{"compound": "cubic SnS2 (001)", "space_group": "Fd-3m, #227", "system": "5.2 Å thick layer", "method": "PBEsol", "electron affinity (EA) [eV]": 4.65, "experiment": "SnS2 (2H polytype, hexagonal layered, P-3m1): electron affinity = 4.16 eV (single crystal, (001) face, 300 K, IPES and XPS secondary electron cut-off)"}